Computed values

Zn3V (space group Cmcm)
functional: SevenNet-0 (machine-learned potential)
lowest q = 0 optical phonon frequency ν_opt (minus sign if imaginary): -46.30 1/cm

ZrTe2S6 (space group C2/m), -3% biaxial strain in the (001) plane
functional: r2SCAN+D3(BJ)
a-axis length: 11.70 Å
unit-cell parameter b: 3.635 Å
lattice constant c: 10.71 Å
mass per unit volume: 4.277 g/cm^3
average distance from each atom to its closest neighbor: 2.598 Å
shortest center-to-vertex distance in the Zr coordination polyhedron: 2.566 Å

CdZrAg (space group P63/mmc)
functional: LDA
V/N: 18 Å³/atom

V2ZrTaN4 (space group Pmm2)
functional: MACE-MPA-0 (machine-learned potential)
heat of formation: -1.0 eV/atom

Ga3In2Sb5 (space group I-4m2)
functional: SevenNet-l3i5 (machine-learned potential)
G_VRH: 15.04 GPa
VRH Young's modulus: 38.34 GPa
elastic stiffness c11: 51.75 GPa
elastic stiffness c12: 13.28 GPa
elastic stiffness c13: 20.38 GPa
elastic stiffness c33: 43.22 GPa

CdSrO2 (space group R-3m)
functional: r²SCAN
remark: doubtful
orientationally averaged effective hole mass (harmonic average): 1.026 m_e

Sn2InAgBa (space group Imm2)
functional: optB88-vdW
V/N: 29 Å³/atom

MgNa2SiS4 (space group I-42m)
functional: AM05
⟨ε∞⟩: 4.580
direction-averaged n(0): 2.140
linear birefringence (e-ray index minus o-ray index): 0.104

Ga2ZnZr (space group P4/mmm), at 1.5 GPa
functional: HSE
lowest q = 0 optical phonon frequency ν_opt (minus sign if imaginary): 130.5 1/cm

Zr3SiSe (space group Cmcm)
functional: r²SCAN
lowest q = 0 optical phonon frequency ν_opt (minus sign if imaginary): 80.49 1/cm

Sr3OS2 (space group P-3m1)
functional: GGA-PBEsol
lowest q = 0 optical phonon frequency ν_opt (minus sign if imaginary): 81.79 1/cm
⟨ε∞⟩: 4.753
direction-averaged n(0): 2.180
linear birefringence (e-ray index minus o-ray index): -0.001

RbCeS2 (space group R-3m), +2.4% uniaxial strain along [1-100], other dimensions held
functional: PBEsol+SOC
largest atomic spin magnetic moment: 0.879 Bohr magnetons
largest magnitude of the atomic orbital moment μL: 0.705 Bohr magnetons

chalcopyrite CuBSe2 (space group I-42d), +1.5% biaxial strain in the (001) plane
functional: HSE
theoretical minimum direct band gap: 2.313 eV

α-quartz SiO2 (space group P3221), at 4.5 GPa
functional: PET-OMAD-S (machine-learned potential)
elastic stiffness c44: 55.79 GPa
ν (Hill average): 0.204
longitudinal sound velocity vl (polycrystalline): 6.125 km s⁻¹
S-wave velocity of the polycrystalline material: 3.734 km s⁻¹
Debye temperature from elastic wave velocities: 543.1 K
measured: SiO2 (P3121) at ambient pressure: transverse speed of sound 4.09 km/s (295 K, Voigt-Reuss-Hill average of measured elastic constants); SiO2 (quartz, P3121) at ambient pressure: Poisson's ratio 0.08; SiO2 (quartz, P3221) at ambient pressure: longitudinal speed of sound 5760 m/s; SiO2 (α, P3121) at ambient pressure: Debye temperature 572 K (calorimetric, from low-temperature specific heat); SiO2 (α-quartz, P3121) at ambient pressure: C44 57.94 GPa (single crystal, 298 K)

AlInP2 (space group R3m)
functional: GW (G₀W₀@HSE06)
theoretical minimum direct band gap: 2.499 eV
measured: Al0.5In0.5P (alloy, F-43m): smallest direct gap 2.61 eV (film, 6e+17 carriers per cm³, p-type cladding layer in laser structure, photoreflectance)

wurtzite boron phosphide, +3% uniaxial strain along [11-20]
functional: GGA-PBEsol
lowest q = 0 optical phonon frequency ν_opt (minus sign if imaginary): 206.4 1/cm
lattice thermal conductivity (κxx + κyy + κzz)/3 at 300 K: 356.2 W/m·K
lattice contribution to the thermal conductivity normal to the c axis at 300 K: 371.0 W/m·K
c-axis component of the lattice thermal conductivity tensor at 300 K: 326.8 W/m·K
Tr(κL)/3 at 300 K with zero isotopic mass variance: 384.4 W/m·K
measured: unstrained BP (F-43m): thermal conductivity 490 W/(m K) (295 K, time-domain thermoreflectance); unstrained BP (zincblende, F-43m): thermal conductivity 4.6 W/(cm K)